DFT results

According to GGA-PBEsol, Pb3MgSe2Te2 (space group R3m) (on the lattice of Pb3CdSe2Te2) (remark: without LO-TO splitting) has an ω_max(Γ) of 206 cm⁻¹.
According to TPSS, GaAl₂Zr (space group P4/mmm, No. 123) (remark: doubtful: it includes the strain energy of another functional's geometry) has a ΔHf of -0.49 eV per atom.
At the GGA-PBEsol level, Rb2SrOsO6 (space group Fm-3m) shows a longitudinal sound speed in the polycrystalline material of 4.824 km/s, a polycrystalline transverse sound velocity of 2.660 km/s and a θD from the mean sound velocity of 351.3 K.
At the GGA-PBEsol level, KCsSeS (space group P3m1, No. 156) shows an elastic stiffness c33 of 19.75 GPa, an elastic stiffness c44 of 10.02 GPa, a Hill-averaged Poisson ratio of 0.286, a longitudinal sound speed in the polycrystalline material of 2.890 km/s, a polycrystalline transverse sound velocity of 1.582 km/s and a θD from the mean sound velocity of 158.4 K.
At the PET-OMAD-S (machine-learned potential) level, CuSr₂O₃ (space group Immm, No. 71) shows a volume of 14.2 Å^3/atom. In experiments on it, the volume is 14.54 Å³/atom (diffraction).
At the TASK level, ZnNS₃ (space group C2/m, No. 12) shows a DOS within ~0.2 eV of EF of 0.096 states/eV per atom.
At the GGA-PBEsol level, LaInO3 (space group P63/mmc) (at 4 GPa) shows a volume of 15.1 Å^3/atom. As measured, LaInO3 (Pnma) at ambient pressure has a volume of 13.97 Å³/atom (295 K, diffraction).
According to DFT-LDA, CClN (space group Pmmn, No. 59) (under 1.5 GPa pressure) has a lowest zone-centre optic mode frequency (negative when imaginary) of 97.96 cm⁻¹.
According to r²SCAN, Zn₂YGe (space group P4/mmm, No. 123) (under biaxial strain of +2.4% in the (001) plane) has an a of 4.220 Å, a lattice constant c of 4.329 Å, a D_calc of 6.297 g/cm3, an average nearest-neighbor distance of 2.984 Å, a shortest center-to-vertex distance in the Ge coordination polyhedron of 2.984 Å and a maximum first-shell Ge–neighbour separation r_max of 3.023 Å.
At the GGA-PBEsol level, Y₃O₄I (space group P4/mmm, No. 123) shows a ΔHf of -3.26 eV per atom.
At the BEEF-vdW level, BiGaO₄ (space group Cmmm, No. 65) (under +4.5% shear between [100] and [001]) (remark: doubtful) shows a lowest zone-centre optic mode frequency (negative when imaginary) of 85.60 cm⁻¹.
According to PET-OMAD-S (machine-learned potential), PbSe₂ (space group I4/mcm, No. 140) has a volume of 26.2 Å^3/atom.
According to GGA-PBEsol, NbBaP₂O₈ (space group C2/m, No. 12) (ε_[100] = +2.25%, uniaxial) (remark: without LO-TO splitting) has an ω_max(Γ) of 1158 cm⁻¹.
According to HSE, rock-salt AlN (under biaxial strain of -1.2% in the (001) plane) has a theoretical direct band gap of 7.421 eV. Experiment gives AlN (F-43m) a smallest direct gap of 5.93 eV (film, spectroscopic ellipsometry).
At the HSE level, Tl₃Na₂Br₅ (space group C2/m, No. 12) shows a theoretical direct band gap of 3.576 eV.
According to GGA-PBEsol, CuV₂ (space group P2₁/m, No. 11) has a bulk elastic modulus of 188 GPa.
According to r²SCAN, Y₃LaSb₂Se₂ (space group Pm, No. 6) (under biaxial strain of -1.5% in the (100) plane) has a lowest zone-centre optic mode frequency (negative when imaginary) of 66.74 cm⁻¹.
At the PBEsol+SOC level, NiAs-type AlAs shows a DOS within ~0.2 eV of EF of 0.201 states/eV per atom and a mean Fermi velocity ⟨vF⟩ of 6.547 10⁵ m/s.
At the PET-OMat-S (machine-learned potential) level, Ti5Ni3 (space group P4/mmm) shows a G_VRH of 45.88 GPa, an aggregate Young's modulus Y (VRH) of 123.8 GPa, an elastic stiffness c11 of 187.4 GPa, an elastic stiffness c12 of 100.6 GPa, an elastic stiffness c13 of 122.3 GPa and an elastic stiffness c33 of 160.1 GPa.
According to GGA-PBEsol, BeMg₃S₄ (space group R3̄m, No. 166) (remark: without LO-TO splitting) has an ω_max(Γ) of 461 cm⁻¹.
According to rev-vdW-DF2, HfSnS2Te2 (space group P3m1) has a ΔHf of -0.72 eV per atom.
At the HSE06+D3 level, SiSe2 (space group Ibam) shows a D_calc of 3.437 g/cm3, an average nearest-neighbor distance of 2.275 Å, an a of 5.889 Å, a lattice constant b of 10.43 Å, a lattice constant c of 5.853 Å and a Se-site bond length averaged over the 2 nearest neighbours of 2.275 Å. When it is measured, the density is 3.65 g/cm³ and a = 5.998, b = 9.669, c = 5.851 Å (diffraction, on the paper's own axes).
At the GFN1-xTB (tight binding) level, Si (space group Ia-3) (at 2 GPa) shows a volume of 19.7 Å^3/atom. Experiment gives Si (Ia-3) at ambient pressure a volume of 18.26 Å³/atom (diffraction).
At the r²SCAN level, Cu₂SrSiSSe₃ (space group P1, No. 1) shows a theoretical direct band gap of 1.454 eV.
At the QSGW level, γ-CuBr (space group F4̄3m, No. 216) shows a theoretical direct band gap of 3.339 eV. In the lab, it shows a band gap of 3.08 eV (cubic (Td), single crystal, direct).
At the DFT-LDA level, ordered InSe₀.₂₅S₀.₇₅ (space group Cm, No. 8) shows a theoretical VBM–CBM gap of 0.50 eV.
According to GGA-PBEsol, cubic CdO2 (space group Pa-3) (-2.4% biaxial strain in the (110) plane) has a volume of 12.2 Å^3/atom.
At the GGA-PBEsol level, PbCa₂SrTe₄ (space group P2/m, No. 10) (remark: doubtful) shows a mh* (harmonic average over directions) of 0.580 mₑ.
According to PBEsol+SOC, ZnIrBa₂O₆ (space group Fm3̄m, No. 225) (under biaxial strain of +2% in the (001) plane) (remark: not the ground state) has a DOS within ~0.2 eV of EF of 0.504 states/eV per atom, a maximum site-projected spin moment of 0.851 μB and a largest absolute orbital contribution to an atom's magnetic moment of 0.089 μB.
At the GGA-PBEsol level, SnCa₂S₃ (space group P3̄m1, No. 164) shows a total (electronic + ionic) dielectric constant of 26.5.
According to GGA-PBEsol, La₂Y₂PSbBi₂ (space group P2/m, No. 10) (under biaxial strain of -1.2% in the (100) plane) has a DOS within ~0.2 eV of EF of 0.179 states/eV per atom, an E_strain of 2.421 meV/atom and a mean in-plane stress σ∥ (positive = tensile) of -1.066 GPa.
At the r²SCAN level, Ge₂AlTaO₆ (space group Pmm2, No. 25) shows a D_calc of 6.305 g/cm3, an average nearest-neighbor distance of 1.881 Å, an a of 3.785 Å, a lattice constant b of 7.639 Å, a lattice constant c of 4.092 Å and a Ge-site bond length averaged over the 12 nearest neighbours of 2.715 Å.